We ran SevenNet-l3i5 (machine-learned potential) on BaPtAs2 in Cmcm, No. 63 (remark: without LO-TO splitting) and found that its top optical phonon is 167 cm⁻¹.
We ran HSEsol on Fe2Co3Sn in P-3m1, No. 164 (remark: without LO-TO splitting) and found that its top optical phonon is 294 cm⁻¹.
When HgZn3Se2Te2 in R3m, No. 160 (ε_[1-100] = +2%, uniaxial) is calculated with Stillinger-Weber (force field) (remark: without LO-TO splitting), the top optical phonon is 309 cm⁻¹.
When CdSiP2 chalcopyrite (+1.5% [100] uniaxial strain, lateral dimensions fixed) is calculated with r2SCAN (remark: without LO-TO splitting), the top optical phonon is 469 cm⁻¹.
We ran r2SCAN+D4 on BeCdSe2 in P-4m2, No. 115 (at the lattice parameters of BeZnSe2) (remark: without LO-TO splitting) and found that its top optical phonon is 542 cm⁻¹.
We ran PBEsol on TaVCSi in P-3m1 (remark: without LO-TO splitting) and found that its top optical phonon is 683 cm⁻¹.
We ran HSE06 on MoNiAl2 in Fm-3m, No. 225 (remark: without LO-TO splitting) and found that its top optical phonon is 331 cm⁻¹.
We ran HSE06 on Bi2O2Te in I4/mmm, No. 139 (ε_[001] = +3%, uniaxial) (remark: without LO-TO splitting) and found that its top optical phonon is 403 cm⁻¹.
We ran r2SCAN on SrCaRh4Sn4 in Cmmm, No. 65 (ε_[001] = +3%, uniaxial) (remark: without LO-TO splitting) and found that its top optical phonon is 224 cm⁻¹.
When Ni5Al in Cmmm, No. 65 (ε_[001] = -4.5%, uniaxial) is calculated with HSE06 (remark: doubtful; without LO-TO splitting), the top optical phonon is 371 cm⁻¹.
We ran PBEsol on LaScO2Te in I4mm, No. 107 (remark: without LO-TO splitting) and found that its top optical phonon is 473 cm⁻¹.
We ran PBEsol on NiZn5 in R32, No. 155 (remark: without LO-TO splitting) and found that its top optical phonon is 240 cm⁻¹.
We ran PBEsol on Lu2S2Te in Immm, No. 71 (remark: without LO-TO splitting) and found that its top optical phonon is 318 cm⁻¹.
When Pt2Mo-type MoNi2 in Immm, No. 71 ((001)-plane biaxial strain: -4.5%, cell clamped out of plane) is calculated with r2SCAN (remark: without LO-TO splitting), the top optical phonon is 319 cm⁻¹.
We ran r2SCAN on ZnZrO3 in R-3 (on the lattice of ZnTiO3) (remark: without LO-TO splitting) and found that its top optical phonon is 766 cm⁻¹.
We ran r2SCAN on NaLiAu2F8 in C2/m (+1.2% biaxial strain in the (001) plane) (remark: without LO-TO splitting) and found that its top optical phonon is 601 cm⁻¹.
We ran r2SCAN on Ga2SiTe in I-42d, No. 122 (ε_[001] = +1%, uniaxial) (remark: without LO-TO splitting) and found that its top optical phonon is 406 cm⁻¹.
When ordered Cs0.5Rb0.5S in Imm2, No. 44 is calculated with LDA (remark: without LO-TO splitting), the top optical phonon is 483 cm⁻¹.
When Ni6HfAl in P-6m2, No. 187 is calculated with PBEsol (remark: without LO-TO splitting), the top optical phonon is 309 cm⁻¹.
We ran HSE06 on Fe3CuNi2Ge2 in Fmmm, No. 69 (remark: doubtful; without LO-TO splitting) and found that its top optical phonon is 288 cm⁻¹.
When Ti2NbBi in P4/mmm, No. 123 is calculated with PBEsol (remark: without LO-TO splitting), the top optical phonon is 246 cm⁻¹.
When FeAuF6 in R-3, No. 148 (+0.8% biaxial strain parallel to (10-10)) is calculated with MACE-MPA-0 (machine-learned potential) (remark: without LO-TO splitting), the top optical phonon is 611 cm⁻¹.
We ran PBEsol on ordered Mg0.5Zn0.5O in R-3m, No. 166 (remark: without LO-TO splitting) and found that its top optical phonon is 535 cm⁻¹.
When cubic InN is calculated with AM05 (remark: without LO-TO splitting), the top optical phonon is 438 cm⁻¹. In the lab, InN (F-43m) shows a highest zone-centre phonon of 457 cm⁻¹ (film, Raman scattering).
When Ni2Cd3 in P-3m1, No. 164 (at the lattice parameters of Pd2Cd3) is calculated with PET-OMat-S (machine-learned potential) (remark: without LO-TO splitting), the top optical phonon is 156 cm⁻¹.
When NaAlSiSe4 in I-4, No. 82 is calculated with HSE12 (remark: without LO-TO splitting), the top optical phonon is 434 cm⁻¹.
When FrYTe2 in P63/mmc, No. 194 is calculated with LDA (remark: without LO-TO splitting), the top optical phonon is 191 cm⁻¹.
When TiNiPt5 in P4/mmm, No. 123 is calculated with r2SCAN (remark: without LO-TO splitting), the top optical phonon is 267 cm⁻¹.
When K2SrSnTe4 in I-42m (-1.5% uniaxial strain along [100]) is calculated with r2SCAN (remark: without LO-TO splitting), the top optical phonon is 180 cm⁻¹.
When Sn6S5Se in P-3m1, No. 164 (at the lattice parameters of Pb6S5Se) is calculated with HSE06 (remark: without LO-TO splitting), the top optical phonon is 213 cm⁻¹.
We ran PBEsol on SrO2 in C2/c, No. 15 (at 5 GPa) (remark: without LO-TO splitting) and found that its top optical phonon is 959 cm⁻¹. In the lab, SrO2 (I4/mmm) at ambient pressure shows a highest zone-centre phonon of 865 cm⁻¹ (powder, Raman).
We ran HSE12 on AgAlSiSe4 in I-4 (remark: without LO-TO splitting) and found that its top optical phonon is 429 cm⁻¹.